{"compound": "ScGaO₃", "space_group": "C2/m, #12", "method": "hybrid DFT (HSE06)", "calculated direct gap E_g^dir [eV]": 5.33, "calculated electronic band gap E_g with SOC included [eV]": 5.33}
{"compound": "HgCd4Te5", "space_group": "R3m", "lab value": "HgCd4Te5 (alloy, F-43m): band gap = 1.05 eV (300 K, optical transmission)", "method": "hybrid DFT (HSE06)", "calculated direct gap E_g^dir [eV]": 1.03}